When Ta5W (P-3m1) (at 8 GPa) is calculated with HSE (remark: without LO-TO splitting), the highest Γ-point phonon frequency is 188 1/cm.
When Ta3MoSi2 (Cmmm) is calculated with HSE, the frequency of the lowest Γ-point optical mode (negative values denote imaginary frequencies) is 98.31 1/cm.
When 2H-molybdenum(IV) telluride (P6_3/mmc) (at 1 GPa) is calculated with r2SCAN+rVV10, the computed min. direct gap is 1.102 eV. Experiment gives MoTe2 (P63/mmc) at ambient pressure a smallest direct gap of 1.03 eV (room-temperature photoluminescence).
We ran GGA-PBEsol on YInSe2 (R-3m) (at the lattice parameters of ScInSe2) and found that its computed VBM–CBM gap is 0.00 eV.
When Ga7N3As4 (R3) is calculated with MS2, the computed VBM–CBM gap is 0.61 eV.
When Ag3PS4 (Pmn21) (-0.5% biaxial strain in the (100) plane) is calculated with GW (G0W0 from r2SCAN), the computed min. direct gap is 2.201 eV. Measurements on unstrained Ag3PS4 (Pmn21) find a band gap of 2.43 eV (powder, diffuse reflectance).
We ran HSE12 on YGa3N4 (I-42m) and found that its computed VBM–CBM gap is 3.30 eV.
We ran B3PW91 on MgHgSe2 (Pmn2_1) and found that its computed VBM–CBM gap is 1.68 eV.
When CsRbS2 (Imm2) is calculated with r²SCAN, the electron effective mass is 0.69 mₑ.
We ran HSE03 on spinel CdIn2O4 (Fd-3m) and found that its computed VBM–CBM gap is 2.30 eV.
We ran r2SCAN+D3(BJ) on Nb4S5Se3 (Cm) and found that its atomic volume is 20.7 Å^3/atom.
We ran r2SCAN+D3(BJ) on montroydite (mercury monoxide) (Pnma) and found that its formation energy per atom is -0.41 eV per atom. In the lab, HgO (Pnma) shows a formation enthalpy of -21.7 kcal/mol (montroydite, red form).
When Ti5Ga (Cmmm) is calculated with r2SCAN+SOC, the D(E) averaged from about 0.2 eV below to about 0.2 eV above E_F is 1.190 states/eV per atom.
We ran r²SCAN on TiTa2Nb3N6 (P3m1) and found that its formation energy per atom is -1.38 eV per atom.
When LaMoN3 (Ama2) (at the lattice parameters of YMoN3) is calculated with HSE, the computed VBM–CBM gap is 2.11 eV.
We ran r2SCAN+SOC on ZrCoNiSi2 (I-4m2) (+2% [001] uniaxial strain) and found that its magnetization M is 0.25 Bohr magnetons per atom.
We ran r2SCAN+D4 on Cl3F (Cmc2_1) and found that its computed min. direct gap is 2.865 eV.
We ran r2SCAN+SOC on RhPt (Pm-3m) and found that its D(E) averaged from about 0.2 eV below to about 0.2 eV above E_F is 1.551 states/eV per atom.
We ran HSE on In3Al2Sb5 (Cm) and found that its atomic volume is 32.6 Å^3/atom.
When Fr2MoCuI6 (Fm-3m) is calculated with PBEsol+U (remark: not the ground state), the atomic volume is 36.0 Å^3/atom.
When Bi2Se2IBr (Pm) (+0.8% [001] uniaxial strain) is calculated with r2SCAN+D3(BJ), the atomic volume is 34.1 Å^3/atom.
We ran r²SCAN on Ca3As2P (P-62m) and found that its unit-cell edge length a is 7.780 Å, its unit-cell edge length c is 5.848 Å, its density ρ is 3.262 g/cc, its avg. NN distance r_NN is 2.705 Å and its mean nearest-neighbour (NN) distance of calcium for a coordination number of 6 is 2.992 Å.
We ran r²SCAN on thallium(I) hexafluoroarsenate (R-3) (-3% biaxial strain parallel to (11-20)) and found that its computed VBM–CBM gap is 5.24 eV.
We ran HSE on La6Sc2SO (Fm-3m) and found that its transverse sound velocity v_t of the polycrystalline aggregate is 2.285 km s⁻¹ and its elastic-constant Debye temperature T_D is 242.0 K.
When Heusler TiCu2Al is calculated with PET-OMAD-S (machine-learned potential) (remark: without LO-TO splitting), the highest Γ-point phonon frequency is 282 1/cm.
When Ba2Cu3AgO4 (C2/m) is calculated with r²SCAN, the ε_s is 15.4.
When tantalum disulphide (P-3m1) (at the lattice parameters of TaSe2) is calculated with rev-vdW-DF2, the frequency of the lowest Γ-point optical mode (negative values denote imaginary frequencies) is 181.9 1/cm.
We ran SevenNet-0 (machine-learned potential) on Ca2Rh3Pt2B4 (Fmmm) and found that its bulk modulus B_0 is 167 GPa.
We ran r²SCAN on Y2CoPtB (P4/mmm) (-1.5% biaxial strain parallel to (110)) and found that its unit-cell edge length a is 5.019 Å, its unit-cell edge length c is 3.596 Å, its density ρ is 8.117 g/cc, its avg. NN distance r_NN is 2.341 Å, its smallest first-neighbour distance of platinum is 3.087 Å and its d_max from Pt to its first coordination shell is 3.087 Å.
We ran LDA on cadmium monosulfide (R3m) and found that its atomic volume is 24.0 Å^3/atom. Measurements on CdS (F-43m) find a volume of 24.81 Å³/atom (diffraction).
We ran rSCAN on Pt2IrZn (Cmmm) and found that its computed VBM–CBM gap is 0.00 eV.
We ran PET-OMat-S+D3(BJ) (machine-learned potential) on Ga2MoWO8F2 (P-4m2) (+1.6% [100] uniaxial strain) and found that its strain energy E_s is 1.698 meV per atom and its longitudinal stress in uniaxial tension (+) or compression (−) is 2.575 GPa.